- AlGa3Se6 [P1], on the lattice of AlGa3S6: B3LYP calculated energy gap 2.4 eV
- NaCd2AlSe3S [Cm]: DFT-HSE06 calculated smallest valence-to-conduction band gap at the same k-point 2.513 eV
- Sr2MgAlIn2 [Cm], +2.25% uniaxial strain along [010]: MS-PBEl volume per atom 30 A^3/atom
- Hf₂PdPt₃Au₂ intermetallic [#21]: DFT-PBEsol formation energy -0.9 eV/atom
- magnesium lutetium oxide MgLu₃O [#221], +3% biaxial strain parallel to (111), zero out-of-plane strain: DFT-r2SCAN lowest optical-branch frequency at the BZ center (negative for an imaginary mode) 96.13 cm^-1
- Ir4PdAuZn6 [I4/mmm], -1% uniaxial strain along [001]: PET-MAD-S 1.6 (machine-learned potential) lowest optical-branch frequency at the BZ center (negative for an imaginary mode) 52.87 cm^-1
- zirconium lead oxide ZrPb₃O₈ [#21]: DFT-PBEsol (remark: doubtful: the cell and its end members may not have kept one structure) ΔH_mix relative to PbO₂ (I41/amd) and ZrO₂ (I41/amd) 17.44 meV per atom
- gold manganese antimonide AuMnSb [#129]: DFT-r2SCAN (remark: not the ground state; doubtful) volume per atom 23 A^3/atom [measured: AuMnSb (F-43m): volume = 21.58 Å³/atom (diffraction)]
- PdZn2 [P4/mmm]: DFT-PBEsol calculated energy gap 0.0 eV
- Sc₂IrCu intermetallic [#71]: DFT-PBEsol density of states N(E) averaged over approximately EF ± 0.4 eV 0.599 states/eV per atom
- gold indium antimonide Au₃InSb₂ [#139]: rev-vdW-DF2 volume per atom 23 A^3/atom
- SiGe [#164]: DFT-r2SCAN volume per atom 21 A^3/atom
- RbKAu₂SeS [#38]: TASK calculated energy gap 3.3 eV
- MnCo2Ge [Fm-3m]: DFT-r2SCAN magnetization M 1.3 μB/atom [measured: saturation moment per atom = 1.27 μB (magnetisation measurement)]
- TaRuIrCu [Pmmm]: DFT-r2SCAN formation energy -0.3 eV/atom
- W₃MoS₄Te₄ [#156], -2% biaxial strain parallel to (0001): r2SCAN+D3(BJ) (remark: without LO-TO splitting) ω_max(Γ) 430 cm^-1
- PdAuAgIn intermetallic [#119], -3.6% biaxial strain parallel to (100): HISS calculated energy gap 0.0 eV
- HfWCu₄ intermetallic [#216]: DFT-PBEsol formation energy 0.1 eV/atom
- Ba₂SrSO₆ [#225]: DFT-PBEsol (remark: doubtful) orientationally averaged effective hole mass (harmonic average) 2.093 m_e
- LaZrCo2Si2 [P-3m1], -3% biaxial strain in the (0001) plane: DFT-PBEsol volume per atom 17 A^3/atom
- Ir₃CuAl₄ intermetallic [#123]: r2SCAN+SOC formation energy -0.8 eV/atom
- Rb4HCl3 [Cmmm], at 4 GPa: DFT-r2SCAN maximum distance from H to its first-shell neighbors 2.952 angstrom, relative volume change -16.12 %
- Mo₄STe₇ [#156]: r2SCAN+rVV10 lowest optical-branch frequency at the BZ center (negative for an imaginary mode) 16.05 cm^-1
- γ′-Ni3Al [Pm-3m], +3.6% biaxial strain in the (110) plane: DFT-r2SCAN (remark: without LO-TO splitting) ω_max(Γ) 343 cm^-1
- TiPd₂ intermetallic [#139]: DFT-PBEsol formation energy -0.6 eV/atom
- nickel(II) sulfide [#166]: optB86b-vdW volume per atom 16 A^3/atom [measured: NiS (R3m): volume = 14.02 Å³/atom (diffraction)]
- potassium lithium fluoride KLi₂F₃ [#71], +1.6% biaxial strain parallel to (010), zero out-of-plane strain: HISS lowest optical-branch frequency at the BZ center (negative for an imaginary mode) 120.3 cm^-1
- Sn₂PbGeSe₂Te₂ [#6], -1.6% biaxial strain parallel to (001): r2SCAN+rVV10 volume per atom 28 A^3/atom
- KZn₄P₂As [#123]: MACE-MPA-0+D3(BJ) (machine-learned potential) G_VRH 16.34 GPa, isotropic Young's modulus in the Voigt–Reuss–Hill (VRH) scheme 44.01 GPa, C11 95.87 GPa, C12 22.34 GPa, C13 30.63 GPa, C33 74.13 GPa
- yttrium hafnium phosphide YHfP₂ [#166]: DFT (LDA) density of states N(E) averaged over approximately EF ± 0.2 eV 0.349 states/eV per atom, Fermi velocity averaged over the Fermi surface 6.880 10⁵ m/s
- Sc2InN [R-3m]: r2SCAN+D3(BJ)-ATM density of states N(E) averaged over approximately EF ± 0.2 eV 0.491 states/eV per atom, Fermi velocity averaged over the Fermi surface 4.773 10⁵ m/s, unscreened plasma energy averaged over polarisation directions 4.455 eV, unscreened plasma energy in the basal plane 5.060 eV, intraband plasma energy for polarisation parallel to the c axis 2.885 eV, directionally averaged resistivity–mean free path product 13.17 10⁻¹⁶ Ω m²
- Li3ReO4 [I-42m]: evGW0@r2SCAN calculated energy gap 3.0 eV